We ran DFT-PBE on TiMoCo$_2$Si$_2$ (P2$_1$/m) and found that its volume is 12.8 Å³ per atom.

When iron diantimonide (Pnnm) is calculated with CHGNet 0.3.0 (machine-learned potential), the volume is 20.3 Å³ per atom. Experiment gives it a volume of 20.32 Å³/atom (diffraction).

We ran RPBE on PdNiAg$_2$ (Pmmm) and found that its volume is 16.0 Å³ per atom.

We ran PET-OMat-S (machine-learned potential) on cubic Ba$_2$BiTaO$_6$ (under uniaxial strain of +2% in the [001] direction) and found that its volume is 16.6 Å³ per atom.

When Zn$_3$Se$_2$Te (P$\bar{3}$m1) is calculated with DFT-r2SCAN, the volume is 20.3 Å³ per atom.

We ran DFT-PBE on Ba$_3$ZrTi$_2$O$_9$ (Amm2) (biaxial ε$_∥$ = +2%, (100) plane) and found that its volume is 14.6 Å³ per atom.

We ran SevenNet-0 (machine-learned potential) on CoRuNi$_2$Ge$_4$ (Pm) (under uniaxial strain of -2.4% in the [010] direction) (remark: doubtful: it relaxed to a cell whose proportions differ from the given one's by over 8%) and found that its volume is 13.9 Å³ per atom.

When ordered AlP$_{0.5}$As$_{0.5}$ (P$\bar{4}$m2) (under uniaxial strain of -1% in the [110] direction) is calculated with r2SCAN+rVV10, the volume is 21.4 Å³ per atom.

When RuPdSi$_4$ (R$\bar{3}$m) (biaxial ε$_∥$ = +1%, (0001) plane) is calculated with DFT-PBE, the volume is 15.8 Å³ per atom.

We ran GFN1-xTB (tight binding) on Pb5SnSe6 (P2/m) (+0.8% biaxial strain in the (010) plane) and found that its volume is 25.6 Å³ per atom.

When Sc$_2$InN$_3$ (P$\bar{3}$m1) is calculated with DFT (LDA), the volume is 11.4 Å³ per atom.

We ran DFT-PBE on ordered Mg$_{0.5}$Cd$_{0.5}$CuO$_2$ (Pm) and found that its volume is 13.0 Å³ per atom.

When ordered Ge$_{1.5}$Si$_{1.5}$N$_4$ (Pm) (biaxial ε$_∥$ = +0.75%, (100) plane) is calculated with DFT-PBEsol, the volume is 11.5 Å³ per atom.

When ordered NbAs$_{0.25}$P$_{0.75}$ (Cc) (ordered, space group Cc, 50% unlike pairs) is calculated with DFT-PBE, the volume is 16.4 Å³ per atom.

When molybdenum mononitride (P6$_3$/mmc) (biaxial ε$_∥$ = -3%, (0001) plane) is calculated with DFT-PBE, the volume is 9.6 Å³ per atom. When unstrained MoN (P63mc) is measured, the volume is 10.01 Å³/atom (diffraction).

When WCS (C2/m) is calculated with PET-MAD-S 1.6 (machine-learned potential), the volume is 11.7 Å³ per atom.

When ordered W$_{0.5}$Mo$_{0.5}$ (Cmmm) is calculated with DFT-PBE, the volume is 15.9 Å³ per atom.

We ran CHGNet 0.3.0 (machine-learned potential) on Co5Ni (P2/m) (-1.5% biaxial strain in the (001) plane) and found that its volume is 10.6 Å³ per atom.

We ran DFT-PBEsol on ordered Ga$_{0.5}$Al$_{0.5}$Sb$_{0.25}$As$_{0.75}$ (R3m) (biaxial ε$_∥$ = +3%, (11$\bar{2}$0) plane) and found that its volume is 25.4 Å³ per atom.

When Cu$_2$HfGeO$_6$ (R3) (at p = 4 GPa) is calculated with SevenNet-l3i5+D3(BJ) (machine-learned potential), the volume is 10.3 Å³ per atom.

We ran DFT-PBE on GeSi5N8 (Pm) (+1% uniaxial strain along [010]) and found that its volume is 11.0 Å³ per atom.

We ran MACE-MPA-0 (machine-learned potential) on CaMnSO$_2$ (P4/mmm) (at p = 6 GPa) and found that its volume is 13.9 Å³ per atom.

We ran DFT-r2SCAN on sulvanite-type copper tantalum sulfide (P$\bar{4}$3m) and found that its volume is 20.7 Å³ per atom.

When CuAu-ordered Al$_{0.5}$Ga$_{0.5}$As (P$\bar{4}$m2) is calculated with DFT-PBE, the volume is 23.6 Å³ per atom.

When AgLiCl$_2$ (R$\bar{3}$m) (under uniaxial strain of -1% in the [0001] direction) is calculated with MACE-MPA-0+D3(BJ) (machine-learned potential), the volume is 18.5 Å³ per atom.

When Sc2Hf3C4B (R3m) is calculated with DFT-PBEsol, the volume is 12.7 Å³ per atom.

When ScAuH2F2 (R3m) (at 4.5 GPa) is calculated with vdW-DF-cx, the volume is 12.1 Å³ per atom.

When Li2Zn (P6/mmm) is calculated with WC, the volume is 14.5 Å³ per atom.

When Co (Fm-3m) is calculated with DFT-r2SCAN, the volume is 10.8 Å³ per atom. In experiments on it, the volume is 11.13 Å³/atom (291 K, diffraction).

We ran DFT-PBE on Ni4SiGe3 (Pm) (+1.5% uniaxial strain along [100]) and found that its volume is 13.4 Å³ per atom.

We ran PBE+U on Na$_2$Li$_4$V$_2$O$_7$ (C2) and found that its volume is 10.0 Å³ per atom.

We ran DFT-PBE on TiMoSi$_4$ (F222) and found that its volume is 13.9 Å³ per atom.